DFT results

When Ti$_{2}$TaNbC$_{4}$ (space group P2/m) is calculated with vdW-DF2, the volume per atom is 11 Å^3/atom.
When CaCuF$_{6}$ (space group R$\bar{3}$) (under biaxial strain of -1.6% in the (0001) plane) is calculated with HSE06, the volume per atom is 14 Å^3/atom.
We ran SCAN+rVV10 on ZrZn$_{2}$ (space group P$\bar{6}$2m) and found that its volume per atom is 16 Å^3/atom. Experimentally, ZrZn2 (Fd-3m) has a volume of 16.86 Å³/atom (diffraction).
We ran BLYP on TiGeO4 (space group Cmmm) (-1.5% uniaxial strain along [001]) and found that its volume per atom is 11 Å^3/atom.
When CoAg$_{2}$Cu (space group P4/mmm) is calculated with HSE06, the volume per atom is 15 Å^3/atom.
We ran HISS on Hf$_{4}$CN$_{3}$ (space group Pmmm) and found that its volume per atom is 12 Å^3/atom.
When Cu2InGaTe4 (space group I-42m) is calculated with r2SCAN+D3(BJ)-ATM, the volume per atom is 28 Å^3/atom.
When Ba2CaB2Te2Se4 (space group P-1) is calculated with SevenNet-0+D3(BJ) (machine-learned potential), the volume per atom is 29 Å^3/atom.